DFT results

crystal & symmetry & case & theory & remark & calculated VBM–CBM gap [eV] & observed \\
\hline
MnP-type PdGe & Pnma & -2% biaxial strain in the (010) plane & optB88-vdW & - & 0.00 & - \\
Al3GaP4 & P-43m & +1.6% equibiaxial strain in (111), other strain components zero & DFT-PBEsol & - & 1.44 & - \\
Mo2Se3Te & P-3m1 & - & PBE+D3(BJ) & - & 0.43 & Mo2Se3Te (alloy, P63/mmc): optical gap = 1.42 eV (1 layer, photoluminescence peak) \\
Y2Sc5N7 & R-3m & - & DFT-PBEsol & - & 0.00 & - \\
kalsilite KAlSiO4 & P31c & (0001)-plane biaxial strain: -3% & HSE06@PBE & - & 6.54 & - \\
In3GaP4 & Amm2 & atomic ordering with C2 symmetry & HSEsol & - & 1.36 & In0.75Ga0.25P (P63mc): band gap = 1.6 eV (nanostructure, 10 K, photoluminescence assigned to band-to-band emission) \\
LiBaAs & P-6m2 & - & PBE+D3 & - & 0.67 & - \\
HfPtS2Se2 & P-3m1 & - & rev-vdW-DF2 & - & 0.29 & - \\
AgAuI2 & P3m1 & - & hybrid DFT (HSE06) & - & 1.30 & - \\
AgPO3 & R3m & - & PBEsol+D3 & - & 1.11 & - \\
BaZrIn6 & P4/mmm & -1% uniaxial strain along [001] & revPBE & - & 0.00 & - \\
GaAlN2 & P3m1 & (0001)-plane biaxial strain: +3% & HSE06@PBE & - & 3.73 & - \\
HfTiZr2O8 & P-42m & -1% [001] uniaxial strain & optB88-vdW & - & 3.31 & - \\
RuGe & Pm-3m & - & MS2 & - & 0.00 & RuGe (B20 cubic, P213): band gap = 0.15 eV (ceramic, electrical resistivity) \\
BaSrZr2O6 & Pmm2 & -0.75% biaxial strain in the (001) plane & HSEsol & - & 4.76 & - \\
CuAlAsI & - & two-dimensional (2D) nanosheet & DFT-PBEsol & - & 0.00 & - \\
HgZnSe2 & P3m1 & at a pressure of 1 GPa & r²SCAN0 & - & 1.22 & - \\
tetragonal perovskite PbTiO3 & - & - & HSEsol & - & 2.83 & - \\
Sr2RuBiO6 & Fm-3m & - & DFT-PBEsol & not the ground state & 0.00 & - \\
RbVCrO6 & Imma & - & HSEsol & - & 1.53 & - \\
beta-Si3N4 & - & - & PBE0@PBE & - & 6.41 & Si3N4 (amorphous): band gap = 5.0 eV (stoichiometric) \\
Hf2ZrTaSe8 & - & two-dimensional (2D) nanosheet, in-plane uniaxial ε = +0.5%, ⊥ shortest lattice translation & DFT-PBEsol & - & 0.00 & - \\
MoVSe4 & P-6m2 & (0001)-plane biaxial strain: -2.25% & rev-vdW-DF2 & - & 0.00 & - \\
Pb2OTe & P-4m2 & - & DFT-PBEsol & - & 0.00 & - \\